Simulation summary

| formula | symmetry | case | experiment | theory | remark | result |
|---|---|---|---|---|---|---|
| Pb3Hg3S3TeSe2 | P31m | - | - | PET-OMAD-S (machine-learned potential) | without LO-TO splitting | highest Γ-point phonon frequency 283 cm-1 |
| CsCl-type thorium monophosphide | - | - | ThP (Fm-3m): volume 24.69 Å³/atom (diffraction) | PBEsol | - | mean atomic volume 21.6 Å³ per atom |
| high cristobalite (silicon(IV) oxide) | - | +3.6% uniaxial strain along [001], other dimensions held | unstrained SiO2 (phase not stated): band gap 8.8 eV (approximate value) | HSE06@PBE | - | theoretical bandgap 7.07 eV |
| cubic perovskite SrNbO3 | Pm-3m | +1.2% biaxial strain in the (001) plane | unstrained SrNbO3 (Pnma): volume 13.07 Å³/atom (diffraction) | PET-OMat-S (machine-learned potential) | - | mean atomic volume 13.9 Å³ per atom |
| ordered Mg0.25Zn0.75O | I-42m | +2.4% biaxial strain in the (001) plane | - | PET-OMAD-S (machine-learned potential) | - | E_strain 4.018 meV per atom; mean in-plane stress (negative in compression) 2.190 GPa |
| ordered WS1.25Se0.75 | Pm | - | - | PET-OMat-S+D3(BJ) (machine-learned potential) | - | mean atomic volume 18.5 Å³ per atom |
| HfSn3O8 | Pmmm | +3% biaxial strain in the (010) plane | - | HSE06@PBE | - | theoretical bandgap 2.85 eV |
| In2AlN3 | Cmc2_1 | +2.25% biaxial strain in the (100) plane | - | PBE+D4 | - | hole conductivity effective mass (directional harmonic mean) 0.205 m_e; E_strain 11.60 meV per atom; mean in-plane stress (negative in compression) 6.236 GPa |
| HfZrTi2O8 | Pmmm | - | - | r2SCAN | - | hole conductivity effective mass (directional harmonic mean) 2.295 m_e |
| MgZn3S2Se2 | Cm | - | - | LDA | - | formation enthalpy -0.86 eV atom⁻¹ |
| Mn2AsPS6 | - | 2D form, +3% biaxial strain in its plane | - | HSE06 | - | theoretical bandgap 0.00 eV |
| NbW3S7Se | P3m1 | - | - | GFN1-xTB (tight binding) | - | density of states within about 0.4 eV of the Fermi energy 0.251 states/eV per atom; Hill-averaged shear modulus G_H 27.68 GPa; polycrystalline Young's modulus (Hill) 71.88 GPa; elastic modulus C11 178.2 GPa; elastic modulus C12 37.55 GPa; elastic modulus C13 13.86 GPa |
| AlGa2N3 | Imm2 | +1.5% biaxial strain in the (001) plane | - | PBEsol | - | maximum first-shell Ga–neighbour separation r_max 1.964 Å; relative change in the (001) interplanar spacing -1.690 % |
| Bi2ScAlO6 | P4/mmm | at 6 GPa | - | PW91 | - | mean atomic volume 11.8 Å³ per atom |
| Ga2S3 (digallium trisulfide) | R-3c | - | Ga2S3 (Cc): band gap 2.8 eV | PBE | - | theoretical bandgap 0.30 eV |
| PaN | P63mc | - | - | rev-vdW-DF2 | - | density of states within about 0.2 eV of the Fermi energy 1.286 states/eV per atom; ⟨v_F⟩ 1.911 10⁵ m/s; total energy with respect to the NaCl-type structure 564.4 meV per atom |
| Co3Ni3Cd2N2 | P4mm | - | - | r2SCAN | - | magnetic moment per atom 0.42 μ_B/atom |
| Au (gold) | - | - | C11 186 GPa (fcc), Poisson's ratio 0.42 (hard drawn), longitudinal speed of sound 3240 m/s (293 K, hard drawn) | PBEsol | doubtful | elastic modulus C11 194.5 GPa; Poisson's ratio ν_H in the Hill approximation 0.434; v_L (polycrystal) 3.294 km s⁻¹ |
| ordered CuMnAs0.5Sb0.5 | P2_1/m | -1.5% uniaxial strain along [100] | - | PBE | - | magnetic moment per atom 1.24 μ_B/atom |
| NiAg3 | P4/mmm | - | - | LDA | without LO-TO splitting | highest Γ-point phonon frequency 233 cm-1 |
| AlGaO3 | R3c | -0.5% uniaxial strain along [0001] | - | MACE-MPA-0+D3(BJ) (machine-learned potential) | - | mean atomic volume 9.1 Å³ per atom |
| GaP | P-6m2 | - | GaP (zincblende, F-43m): bulk modulus 88.7 GPa | GFN1-xTB (tight binding) | - | compression modulus 74 GPa |
| L12 TiPt3 | Pm-3m | -2.4% biaxial strain in the (001) plane | unstrained TiPt3 (Pm-3m): volume 14.80 Å³/atom (diffraction) | MACE-MPA-0 (machine-learned potential) | - | mean atomic volume 15.0 Å³ per atom |
| Al6P5As | P3m1 | - | - | PBEsol+D3 | - | formation enthalpy -0.54 eV atom⁻¹ |
| fluorite-type nickel disilicide | - | -1% uniaxial strain along [110] | - | PET-MAD-S 1.6 (machine-learned potential) | - | E_strain 0.956 meV per atom; uniaxial stress (tension positive) -2.344 GPa |
| CaH12O6I2 | P321 | - | - | LDA | - | theoretical smallest valence-to-conduction band gap at the same k-point 3.826 eV |
| Pr2CoZrO6 | Fm-3m | - | - | PBE | - | density of states within about 0.2 eV of the Fermi energy 1.675 states/eV per atom; spin polarization around the Fermi energy 99.00 %; maximum atom-resolved spin moment 2.271 Bohr magnetons |
| Ta2NiS5 (tantalum nickel sulfide) | - | 2D form | - | PBE | - | WF 5.45 eV |
| Ba2TiSnO6 | P4/mmm | +1.6% biaxial strain in the (001) plane | - | SCAN | - | mean atomic volume 13.7 Å³ per atom |
| ordered In0.5Ga0.5P | P3m1 | -0.75% biaxial strain in the (10-10) plane | - | GFN1-xTB (tight binding) | - | mean atomic volume 23.9 Å³ per atom |
| AlBP2 | - | sheet | - | PET-OMat-S (machine-learned potential) | - | wavenumber of the lowest-lying optical phonon at the Brillouin zone centre (negative if imaginary) -50.56 cm-1 |
| ordered InTe0.5Se0.5 | R3m | - | - | PBE+D3(BJ) | - | wavenumber of the lowest-lying optical phonon at the Brillouin zone centre (negative if imaginary) 19.42 cm-1 |